First-principles data

* zinc blende BP [#216], -2% (110) biaxial strain: BLYP theoretical direct band gap 3.300 eV [measured: BP (F-43m): smallest direct gap = 4.25 eV (film, photo- and electroreflectance)]
* InSc3O6 [R-3]: AM05 theoretical band gap E_g 4.1 eV
* RhAg2 [I4/mmm]: PBEsol magnetic moment 0.1 μ_B/atom
* GaAgTe2 [#115]: r²SCAN C44 22.74 GPa, polycrystalline Poisson's ratio ν (Hill average) 0.338, speed of sound (longitudinal, polycrystalline) 3.440 km s⁻¹, polycrystalline transverse sound velocity 1.700 km s⁻¹, Debye temperature from elastic wave velocities 181.5 K [measured: GaAgTe2 (I-42d): longitudinal speed of sound = 2.99 km/s; GaAgTe2 (chalcopyrite, I-42d): Debye temperature = 212 K]
* Sb2As2TeSe5 [#8]: r²SCAN+D3(BJ) electron band mass 0.16 m_0
* IrRu3 [#25]: PBEsol intrinsic resistivity at 300 K 7 μΩ·cm
* SnAuHf [#216]: SCAN E_f -0.4 eV per atom
* Pb3Sn2Se4Te [R3m], +2.25% shear strain between [0001] and [1-100]: PBEsol lowest Γ-point phonon frequency excluding acoustic modes (imaginary reported as negative) 24.59 cm-1